Compound; Space group; Case; experimental value; Functional; Remark; Result
InN7Sc5Y; R3m; -; -; HSE06 hybrid DFT; -; "theoretical E_g^dir 2.179 eV; directionally averaged hole effective mass (harmonic mean) 0.392 m_0"
Ca4IrLa4Ru; I4/mmm; -0.5% equibiaxial strain in (001); -; r2SCAN meta-GGA; -; cell volume per atom 36.4 A^3/atom
AgH3Rb; I4/mmm; -; -; RPA@r²SCAN; doubtful: it includes the strain energy of another functional's geometry; heat of formation 0.07 eV per atom
CaTiAu2Ge; I-4m2; -; -; PET-OMat-S (machine-learned potential); -; heat of formation -0.52 eV per atom
AgGdO2; R-3m; -; -; r2SCAN meta-GGA; -; maximum site-projected spin moment 6.915 μ_B
Ti3FeAl4; P4/mmm; -; -; HSE06 hybrid DFT; -; theoretical E_g 0.00 eV
S2Se4Sn3; P-3m1; -; -; r²SCAN+D3(BJ); without LO-TO splitting; ω_max(Γ) 328 cm^-1
CuInO6Sn2; R3; -; -; MACE-MPA-0 (machine-learned potential); -; heat of formation -1.50 eV per atom
orthorhombic perovskite BaO3Ti; -; -; BaO3Ti (P4mm): band gap = 3.4 eV; HSE06 hybrid DFT; -; theoretical E_g 3.71 eV
Ce3GaN; Pm-3m; -; -; HSE06 hybrid DFT; doubtful; heat of formation -1.37 eV per atom
InGa3P3Sb; P3m1; +1.6% biaxial strain in the (11-20) plane; -; AM05; -; cell volume per atom 24.1 A^3/atom
M'-LuO4Ta; -; -; static permittivity = 16.2 (M'-type fergusonite, P2/a, ceramic, 300 K, infrared reflectivity fit); DFT (PBEsol); -; low-frequency dielectric constant 18.0